Simulation summary

With GGA-PBE, we obtain for Ta$_{2}$CuLiO$_{6}$ (space group R3, no. 146) a computed lowest direct band-gap energy E$_{dir}$ of 1.146 eV.

Calculations on a two-dimensional crystal of chromium ditelluride (uniaxial Δa/a$_{0}$ = +0.8%, with a the shortest lattice vector) with DFT-LDA yield a vacuum work function of 5.33 eV.

Calculations on tetrafluorogermane (space group I4/mmm, no. 139) with DFT-LDA (remark: doubtful: it relaxed to a cell whose proportions differ from the given one's by over 8%) yield a computed lowest direct band-gap energy E$_{dir}$ of 3.872 eV.

Calculations on InGaNSb (space group Pmm2) with RPBE yield a density of electronic states g(E) within roughly 0.2 eV on either side of the Fermi level of 0.284 states/eV per atom and a mean Fermi velocity ⟨v$_{F}$⟩ of 7.535 10⁵ m/s.

With PET-OMAD-S (machine-learned potential), we obtain for SiZrCN (space group P4/mmm, no. 123) (remark: without LO-TO splitting) a top zone-centre optical mode of 630 cm^-1.

Calculations on rock-salt GeSe (space group Fm-3m) (at 2 GPa) with r²SCAN yield an a of 5.560 Å, a mass density of 5.857 g/cc, a ⟨d$_{NN}$⟩ of 2.780 Å, a shortest Se nearest-neighbour distance of 2.780 Å, a longest Se–X distance (X = first-shell neighbor) of 2.780 Å and a ΔV/V$_{0}$ of -2.976 %. Experimentally, GeSe (high-temperature cubic B1, Fm-3m) at ambient pressure has a = 5.73 Å. Experimentally, GeSe (orthorhombic, Pnma) at ambient pressure has a density of 5.56 g/cm³.

With HSE06@PBE, we obtain for HfZrO4 (space group I41/a) (+4.5% biaxial strain in the (001) plane, other dimensions held) a computed lowest direct band-gap energy E$_{dir}$ of 5.593 eV.

With r²SCAN, we obtain for TlCu$_{2}$LaBa$_{2}$O$_{7}$ (space group Pmm2, no. 25) (under uniaxial strain of +1% in the [001] direction, other dimensions fixed) an E(ε) − E(0) of 0.652 meV per atom and an applied uniaxial stress (σ > 0 for tension) of 1.765 GPa.

With SevenNet-0 (machine-learned potential), we obtain for PtCo$_{2}$Si$_{6}$ (space group I4/mmm, no. 139) a lowest Γ-point phonon frequency excluding acoustic modes (imaginary reported as negative) of 54.65 cm^-1.

With r²SCAN, we obtain for elemental silicon-II (under uniaxial strain of +2.4% in the [110] direction, other dimensions fixed) a density of electronic states g(E) within roughly 0.2 eV on either side of the Fermi level of 0.340 states/eV per atom, a mean Fermi velocity ⟨v$_{F}$⟩ of 13.11 10⁵ m/s, an E(ε) − E(0) of 6.642 meV per atom and an applied uniaxial stress (σ > 0 for tension) of 5.334 GPa.

With PET-OMat-S (machine-learned potential), we obtain for Cu$_{2}$MnZr (space group P4mm, no. 99) an atomic volume of 15.2 Å³ per atom.

With GGA-PBEsol, we obtain for CoFe$_{2}$ (space group R32, no. 155) (under biaxial strain of -1.5% in the (0001) plane) an a of 4.135 Å, a lattice constant c of 11.65 Å, a mass density of 9.852 g/cc, a ⟨d$_{NN}$⟩ of 2.381 Å, a shortest Fe nearest-neighbour distance of 2.381 Å and a longest Fe–X distance (X = first-shell neighbor) of 2.390 Å.

With LAK, we obtain for CuO (space group P42/mmc) a density of electronic states g(E) within roughly 0.2 eV on either side of the Fermi level of 0.540 states/eV per atom and a mean Fermi velocity ⟨v$_{F}$⟩ of 3.020 10⁵ m/s.

Calculations on MoVCl$_{6}$ (space group P-31m, no. 162) with vdW-DF-cx yield an atomic volume of 23.7 Å³ per atom.

Calculations on GaInSb$_{2}$ (space group P3m1, no. 156) (under biaxial strain of +1% in the (0001) plane) with SevenNet-0 (machine-learned potential) yield an E(ε) − E(0) of 1.189 meV per atom and an average in-plane normal stress (+ tensile, − compressive) of 0.579 GPa.

With GGA-PBEsol, we obtain for Pb$_{2}$SSe (space group R-3m, no. 166) (cell parameters taken from Sn$_{2}$SSe) a computed E$_{gap}$ of 0.00 eV. As measured, unstrained PbS0.5Se0.5 (alloy, Fm-3m) has a band gap of 0.33 eV (300 K).

Calculations on ReS₄V (space group P6̄m2) (at p = 6 GPa) with rev-vdW-DF2 yield a density of electronic states g(E) within roughly 0.2 eV on either side of the Fermi level of 0.764 states/eV per atom.

Calculations on elemental bismuth (space group Fm-3m, no. 225) with GGA-PBE yield an atomic volume of 31.7 Å³ per atom. In experiments on Bi (R-3m), the volume is 35.38 Å³/atom (diffraction).

With GGA-PBE, we obtain for YAlO$_{3}$ (space group P3m1, no. 156) (under biaxial strain of -1% in the (0001) plane) an atomic volume of 12.6 Å³ per atom. In the lab, unstrained YAlO3 (P63/mmc) shows a volume of 12.34 Å³/atom (diffraction).

Calculations on SnSi5Ge6 (space group Pmm2) (-1.5% uniaxial strain along [010]) with DFT-LDA yield an E(ε) − E(0) of 2.263 meV per atom and an applied uniaxial stress (σ > 0 for tension) of -2.265 GPa.

With MACE-MPA-0 (machine-learned potential), we obtain for NbTa$_{3}$N$_{4}$O$_{4}$ (space group Cm, no. 8) (under biaxial strain of +2% in the (001) plane) an E(ε) − E(0) of 12.55 meV per atom and an average in-plane normal stress (+ tensile, − compressive) of 7.130 GPa.

With GGA-PBEsol, we obtain for sodium nickel dioxide (space group P2$_{1}$/c, no. 14) (under biaxial strain of +2% in the (001) plane) an a of 5.511 Å, a cell length b of 3.066 Å, a lattice constant c of 4.979 Å, a mass density of 4.708 g/cc, a ⟨d$_{NN}$⟩ of 1.998 Å and a shortest Na nearest-neighbour distance of 2.287 Å. In the lab, unstrained NaNiO2 (monoclinic low-temperature form, C2/m) shows a density of 4.72 g/cm³.

With GGA-PBEsol, we obtain for AlBAsSb (space group Pmm2) a density of electronic states g(E) within roughly 0.2 eV on either side of the Fermi level of 0.075 states/eV per atom.

With MS2, we obtain for Ru$_{2}$WZr$_{3}$Si$_{3}$ (space group Amm2, no. 38) a density of electronic states g(E) within roughly 0.2 eV on either side of the Fermi level of 0.355 states/eV per atom.